DFT results

## CoAl4Ni2Cu in P4mm
DFT-PBEsol results
net magnetic moment μ: 0.06 μ_B/atom

## nitrogen in R-3c
HSE06+D3 results
calculated lowest direct bandgap: 9.570 eV
measured: N2 (Pa-3): optical gap = 8.5 eV (film, 6 K, VUV absorption)

## Al2CF2 in R-3m
SevenNet-l3i5+D3(BJ) (machine-learned potential) results
remark: doubtful: it relaxed to a cell whose proportions differ from the given one's by over 8%
volume per atom: 10.0 A^3/atom

## tetrafluorosilane in I-43m
rVV10 results
G_VRH: 4.97 GPa
VRH-averaged elastic modulus E: 13.13 GPa
elastic stiffness coefficient c11: 13.74 GPa
elastic stiffness coefficient c12: 11.43 GPa
elastic stiffness coefficient c44: 11.62 GPa

## Pd-Al compound Pd5Al in P4/mmm
DFT-PBEsol results
electronic DOS in a window of about ±0.2 eV centered on the Fermi energy: 1.170 states/eV per atom

## Al2Ti5C3 MAX phase, uniaxial [11-20] strain of -1%
DFT-PBEsol results
volume per atom: 12.8 A^3/atom

## Ta-W-Ti compound Ta5WTi4 in P4/mmm, 3 GPa
DFT-r2SCAN results
unit-cell edge length a: 3.222 angstrom
c lattice constant: 16.37 angstrom
ρ: 12.51 g cm⁻³
average nearest-neighbor distance ⟨d_NN⟩: 2.791 angstrom
average nearest-neighbor distance at the 8-coordinate Ti site: 2.816 angstrom

## rock-salt niobium(IV) carbide in Fm-3m, +2.25% [110]/[001] shear strain
DFT-HSE06 results
remark: doubtful: the differences between the cells may be largely numerical noise or rounding
electronic DOS in a window of about ±0.2 eV centered on the Fermi energy: 0.286 states/eV per atom
Fermi velocity averaged over the Fermi surface: 10.24 10⁵ m/s

## Sn4PbCdSe6 in C2/m
MS-B86bl results
remark: doubtful: the gap is so narrow that the bands may be inverted
average electron effective mass: 0.20 m_0

## CBr4 in I-42m, at 2 GPa
r2SCAN+D3(BJ) results
volume per atom: 25.7 A^3/atom
measured: CBr4 (C2/c) at ambient pressure: volume = 31.88 Å³/atom (diffraction)

## VTi2NbO8 (vanadium titanium niobium oxide) in Cmm2, at the lattice parameters of VHf2NbO8
optB88-vdW results
electronic DOS in a window of about ±0.4 eV centered on the Fermi energy: 0.324 states/eV per atom
DOS spin polarization near E_F: 96.19 %
highest spin moment of any atom: 1.706 Bohr magnetons

## Cu2SiS3 in Imm2
DFT-r2SCAN results
total energy with respect to the Cc-ordered phase: 11.54 meV atom⁻¹

## La6Co2Pd in P-31c
DFT-r2SCAN results
formation energy per atom: -0.14 eV per atom

## CdCl2-type cobalt dichloride
r2SCAN+rVV10 results
bulk modulus B_0: 30 GPa
measured: bulk modulus = 22.9 GPa

## MoFeIrSi (molybdenum iron iridium silicide) in R3m
DFT-PBEsol results
formation energy per atom: -0.30 eV per atom

## PbGe2Cl6 in C2/m
DFT-r2SCAN results
directional harmonic mean hole mass ⟨1/m_h*⟩⁻¹: 2.612 m_0